Ru3As7P5 (P1); DFT (r2SCAN); atomic volume: 18 Å3/atom
Ba2SrMn2O8 (R-3m), -0.75% biaxial strain in the (0001) plane; DFT-PBEsol; atomic volume: 15 Å3/atom
triclinic CuAgZnSiSTe<sub>3</sub> (#1), under biaxial strain of -1.6% in the (001) plane; MACE-MPA-0 (machine-learned potential); atomic volume: 26 Å3/atom
triclinic In<sub>2</sub>Ga<sub>4</sub>NP<sub>4</sub>As (#1); r2SCAN+rVV10; atomic volume: 20 Å3/atom
rhombohedral Sn<sub>2</sub>Ge<sub>3</sub>S<sub>2</sub>Se<sub>3</sub> (#160), under 0.5 GPa; hybrid DFT (HSE06); atomic volume: 24 Å3/atom
hexagonal Nb<sub>4</sub>TiCN<sub>4</sub> (#187); r2SCAN-L; atomic volume: 11 Å3/atom
β-cristobalite-type germanium dioxide (#122), -1.2% strain applied along the [001] axis; r2SCAN-L; atomic volume: 16 Å3/atom [measured: unstrained GeO2 (P42/mnm): volume = 9.20 Å³/atom (diffraction)]
orthorhombic nickel monophosphide (#63); OFR2; atomic volume: 12 Å3/atom [measured: NiP (Pbca): volume = 12.72 Å³/atom (diffraction)]
tetragonal FeIr<sub>2</sub>Mg<sub>3</sub> (#123); DFT (r2SCAN) (remark: not the ground state); atomic volume: 15 Å3/atom
tetragonal GaAl<sub>3</sub>N<sub>4</sub> (#115); DFT-PBEsol; atomic volume: 11 Å3/atom
tetragonal AgGa<sub>4</sub>AlSe<sub>8</sub> (#111); hybrid DFT (HSE06); atomic volume: 25 Å3/atom
Cu2MgGeSe4 (I-4); SevenNet-l3i5 (machine-learned potential); atomic volume: 23 Å3/atom
trigonal MgZn<sub>5</sub>S<sub>6</sub> (#156); optB86b-vdW; atomic volume: 20 Å3/atom
V3Mo3Ge2 (R32); LAK; atomic volume: 15 Å3/atom
triclinic Co<sub>3</sub>Nb<sub>2</sub>O<sub>8</sub> (#2); SevenNet-l3i5 (machine-learned potential); atomic volume: 11 Å3/atom
rhombohedral LiRhSe<sub>2</sub> (#166); TM; atomic volume: 18 Å3/atom